Simulation summary

WMo3S4Se4 (space group Cm), under uniaxial strain of +4.5% in the [001] direction, other dimensions fixed by GFN1-xTB (tight binding) → calculated minimum direct energy gap 1.116 eV
In4GaAs2Bi3 (space group I-4m2) by r²SCAN → cell volume per atom 33 Å3/atom
2H-Ag by PET-OMat-S (machine-learned potential) → cell volume per atom 18 Å3/atom; vs observed: volume = 17.81 Å³/atom (diffraction)
LiCu2P2 (lithium copper phosphide) (space group I4/mmm) by TPSS (remark: doubtful: it includes the strain energy of another functional's geometry) → formation energy -0.3 eV per atom
W4Te3S5, ultrathin sheet, biaxial strain ε∥ = +0.75% by WC (remark: doubtful) → electron work function 5.1 eV
SnSiSSe3, sheet, on the lattice of SnGeSSe3 by HSE06 → calculated minimum direct energy gap 1.192 eV
CoSi2 (cobalt silicide) (space group I4/mmm), P = 4 GPa by PBEsol → cell volume per atom 11 Å3/atom; vs observed: CoSi2 (Fm-3m) at ambient pressure: volume = 12.87 Å³/atom (diffraction)
MoRu2Ni intermetallic (space group P-6m2) by PBE → cell volume per atom 14 Å3/atom
Sn4Si4Te9S3 (space group P1), fixed Sn4Ge4Te9S3 cell by LAK → calculated minimum direct energy gap 1.250 eV
Ti3Co3GeSi2 (space group P-62m), P = 6 GPa by PBE → cell volume per atom 13 Å3/atom
Si7C (space group Cm) by PBEsol → ρ_calc 2.515 g cm⁻³, mean nearest-neighbor separation 2.135 Å, cell length a 13.59 Å, unit-cell parameter b 3.625 Å, length of lattice vector c 6.296 Å, interaxial angle β in the conventional cell 117.4 °
Al12P6BiSb4As (space group Cm) by PBEsol (remark: doubtful) → electron effective mass m* 0.33 mₑ
Ca2BiTaO6 (calcium bismuth tantalum oxide) (space group P4/mmm) by LAK → calculated band gap 0.0 eV
InAlSb2 (indium aluminum antimonide) (space group P3m1), -1% uniaxial deformation along [11-20] by HSE06 → calculated band gap 0.9 eV
ZrPtS4 (zirconium platinum sulfide) (space group P2/m), biaxial ε∥ = -3%, (100) plane by PET-MAD-S 1.6+D3(BJ) (machine-learned potential) → ΔE vs. the undeformed cell 16.28 meV atom⁻¹, mean in-plane normal stress in the tension-positive convention -4.333 GPa
Si (space group Ia-3) by LDA → cell volume per atom 18 Å3/atom; vs observed: volume = 18.26 Å³/atom (diffraction)
CeTe (cerium telluride) (space group Fm-3m), biaxial ε∥ = +1.5%, (001) plane by PBE → magnetic moment per atom 0.5 μ_B/atom
HfSSe, ultrathin sheet by HSE06 → ionization potential 6.2 eV
Li3Ni3TeO8 (space group R-3m), biaxial ε∥ = -2.4%, (0001) plane by PBEsol → out-of-plane strain ε⊥ for the (0001) orientation 1.302 %
Ta3NbC4 (tantalum niobium carbide) (space group Cmmm), -2% uniaxial deformation along [010] by revTPSS → N(E) within ~0.2 eV of EF 0.325 states/eV per atom
Ge7Si5 (space group P3m1), biaxial ε∥ = +3%, (10-10) plane by LAK → calculated band gap 0.3 eV
GeBi2Te4 (space group R3m), biaxial ε∥ = -3%, (0001) plane by GFN1-xTB (tight binding) → ΔE vs. the undeformed cell 9.401 meV atom⁻¹, mean in-plane normal stress in the tension-positive convention -1.795 GPa
NbMo3S8 (niobium molybdenum sulfide) (space group Imm2), -2.4% uniaxial deformation along [100] by PBE+D3(BJ) → cell volume per atom 17 Å3/atom
FeCo2Si (space group Fm-3m) by PBE → magnetic moment per atom 1.3 μ_B/atom; vs observed: saturation moment per atom = 1.492 μB (L2_1 Heusler, 5 K, SQUID magnetometry)
TiP-type MoC by LDA (remark: doubtful: it includes the strain energy of another functional's geometry) → formation energy -0.1 eV per atom; vs observed: MoC (phase not stated): formation enthalpy = -2 kcal/mol (298 K)
Ge2As2Te5 (space group P-3m1), P-3m1 order with 43% unlike pairs by LDA → N(E) within ~0.4 eV of EF 0.167 states/eV per atom
buetschliite (K2CaC2O6), -1.5% (0001) biaxial strain, out-of-plane dimension fixed by PBE → total (electronic + ionic) dielectric constant 7
Sr2TiSnO6 (strontium titanium tin oxide) (space group P4/mmm) by LDA → cell length a 3.949 Å, length of lattice vector c 7.865 Å, ρ_calc 5.928 g cm⁻³, mean nearest-neighbor separation 2.102 Å
HfSiC2 (space group P6_3mc) by mBJ → directional harmonic mean hole mass ⟨1/mh*⟩⁻¹ 0.630 mₑ
B2 MgAg (space group Pm-3m) by AM05 (remark: without LO-TO splitting) → maximum zone-center phonon frequency (no LO-TO splitting) 227 cm⁻¹
AuCdSb (gold cadmium antimonide) (space group F-43m), -1.2% uniaxial deformation along [001] by PET-OMat-S (machine-learned potential) → cell volume per atom 25 Å3/atom
MnFe2Ni9 intermetallic (space group Cmmm), biaxial ε∥ = +1.6%, (001) plane by MACE-MPA-0 (machine-learned potential) → cell volume per atom 11 Å3/atom